First-principles data

beryl (Al$_{2}$Be$_{3}$Si$_{6}$O$_{18}$) by BEEF-vdW → volume 12.0 Å³ per atom [experimental value: volume 11.63 Å³/atom (diffraction)]
alamosite (PbSiO$_{3}$) by HSE06 → volume 15.3 Å³ per atom [experimental value: volume 14.79 Å³/atom (diffraction)]
KInTe$_{2}$O$_{6}$ [Pnma] by r²SCANh → volume 16.2 Å³ per atom [experimental value: volume 16.01 Å³/atom (298 K, diffraction)]
CsCl-type CsAu [Pm-3m] by vdW-DF-cx → volume 36.6 Å³ per atom [experimental value: volume 38.71 Å³/atom (diffraction)]
BaEu2ZnO5 [Pnma] by r²SCAN+D4 → volume 14.4 Å³ per atom [experimental value: volume 14.48 Å³/atom (diffraction)]
CsCl-type AgSc by r²SCAN+D3 → volume 19.5 Å³ per atom [experimental value: volume 19.86 Å³/atom (diffraction)]
α′-V$_{2}$NaO$_{5}$ by revPBE+D3 → volume 12.0 Å³ per atom [experimental value: volume 12.12 Å³/atom (diffraction)]
TiCl$_{4}$ [P2$_{1}$/c] by optB86b-vdW → volume 29.1 Å³ per atom [experimental value: volume 29.62 Å³/atom (150 K, diffraction)]
olivine Cd$_{2}$GeO$_{4}$ by HSE06 → volume 13.8 Å³ per atom [experimental value: volume 13.54 Å³/atom (diffraction)]
A15 AuTi$_{3}$ by optB86b-vdW → volume 16.2 Å³ per atom [experimental value: volume 16.54 Å³/atom (diffraction)]
AgAuTe4 [P2/c] by PBE+D3 → volume 27.0 Å³ per atom [experimental value: volume 27.81 Å³/atom (diffraction)]
tetragonal YPO$_{4}$ by r²SCAN → volume 12.0 Å³ per atom [experimental value: volume 11.87 Å³/atom (diffraction)]
TlInP2Se6 [P-1] by optB86b-vdW → volume 26.5 Å³ per atom [experimental value: volume 26.06 Å³/atom (175 K, diffraction)]
stannite Cu2ZnGeSe4 [I-42m] by revTPSS → volume 21.8 Å³ per atom [experimental value: volume 21.73 Å³/atom (diffraction)]
LiH$_{3}$Se$_{2}$O$_{6}$ [Pc] by vdW-DF-cx → volume 10.7 Å³ per atom [experimental value: volume 10.77 Å³/atom (diffraction)]
monoclinic GaTlSe$_{2}$ by revTPSS → volume 28.3 Å³ per atom [experimental value: volume 28.00 Å³/atom (diffraction)]
hexagonal CdSe by SCAN → volume 28.6 Å³ per atom [experimental value: volume 28.05 Å³/atom (diffraction)]
Magnéli phase V$_{5}$O$_{9}$ [P$\bar{1}$] by optB88-vdW → volume 10.1 Å³ per atom [experimental value: volume 10.09 Å³/atom (diffraction)]
AuHf [P4/nmm] by HSE06 → volume 19.4 Å³ per atom
clathrate-I Au$_{3}$Ba$_{4}$Ge$_{20}$ by rev-vdW-DF2 → volume 23.9 Å³ per atom [experimental value: volume 23.32 Å³/atom (diffraction)]
Sr$_{2}$Si$_{5}$N$_{8}$ [Pmn2$_{1}$] by LDA → volume 11.8 Å³ per atom
BaV$_{2}$O$_{8}$Se [Pnma] by optB88-vdW → volume 14.1 Å³ per atom [experimental value: volume 14.02 Å³/atom (296 K, diffraction)]
SnTl$_{2}$S$_{3}$ [C2/m] by optB86b-vdW → volume 27.3 Å³ per atom [experimental value: volume 27.15 Å³/atom (diffraction)]
ZnHoCsTe$_{3}$ [Cmcm] by HSE06 → volume 36.9 Å³ per atom [experimental value: volume 35.31 Å³/atom (153 K, diffraction)]